First-principles data

* rocksalt lead(II) telluride in Fm3̄m: DFT-PBEsol density 8.369 g/cm³, mean distance to the nearest neighbour 3.214 Å, lattice constant a 6.429 Å, mean distance from the Pb site to its 6 nearest neighbours 3.214 Å; vs experiment: density = 8.15 g/cm³ (altaite, natural mineral), a = 6.46 Å (single crystal, 300 K)
* Ge₃C in P2₁/m: DFT-r2SCAN density 5.449 g/cm³, mean distance to the nearest neighbour 2.118 Å, lattice constant a 6.013 Å, lattice constant b 3.724 Å, lattice constant c 6.256 Å, β of the conventional cell 90.65 °
* cadmium telluride (CdTe): PET-OMat-S+D3(BJ) (machine-learned potential) volume 34.7 Å³ per atom; vs experiment: volume = 34.01 Å³/atom (diffraction)
* Sr4MnWO8 in Cmmm: PBE+U volume 15.1 Å³ per atom
* NaSc₂AgO₄ in C2/m: WC formation energy -2.68 eV per atom
* ordered Sn₀.₄Si₀.₁Ge₀.₅ in Imm2: rev-vdW-DF2 volume 28.1 Å³ per atom
* β-TaNO: DFT (LDA) calculated band gap 1.80 eV; vs experiment: band gap = 2.5 eV (approximate value)
* CdCoSe₂ in Cm: DFT-PBEsol magnetic moment 0.00 μB per atom
* MnSiO3 in C2/c: DFT-r2SCAN magnetic moment 0.00 μB per atom
* strontium dialuminate (SrAl₄O₇) in C2/c: DFT-PBEsol lattice constant a 13.09 Å, lattice constant b 9.050 Å, lattice constant c 5.549 Å, density 3.241 g/cm³, mean distance to the nearest neighbour 1.814 Å, β of the conventional cell 106.6 °; vs experiment: a = 13.039, b = 9.011, c = 5.536 Å (crystal structure refinement, on the paper's own axes); SrAl4O7 (β, orthorhombic, Cmme): density = 4.84 g/cm³ (single crystal, X-ray density, phase prepared at high pressure)
* PtNiGe₂ in Pmc2₁, +2.4% uniaxial strain along [010]: DFT-PBEsol volume 14.8 Å³ per atom
* WSSe in P6̄m2, -2.4% biaxial strain in the (0001) plane, other dimensions held: PET-MAD-S 1.6+D3(BJ) (machine-learned potential) (remark: without LO-TO splitting) highest zone-center phonon 427 cm⁻¹; vs experiment: WSSe (P3m1): highest zone-centre phonon = 422 cm⁻¹ (film, 1 layer, 10 K, Raman)
* BeVN₂ in P6₃/mmc, on the lattice of BeMnN2: DFT-PBEsol calculated band gap 0.00 eV
* cubic lanthanum aluminum oxide in Pm3̄m, -3% uniaxial strain along [110]: DFT-PBE electron effective mass 0.54 electron masses
* rock-salt RbI in Fm-3m: DFT-PBEsol density 3.626 g/cm³, mean distance to the nearest neighbour 3.650 Å, lattice constant a 7.300 Å, mean distance from the I site to its 6 nearest neighbours 3.650 Å; vs experiment: density = 3.585 g/cm³ (single crystal, 220 K), a = 7.34 Å
* BaCa4Si3 in P4/mmm: DFT-PBE bulk modulus 37 GPa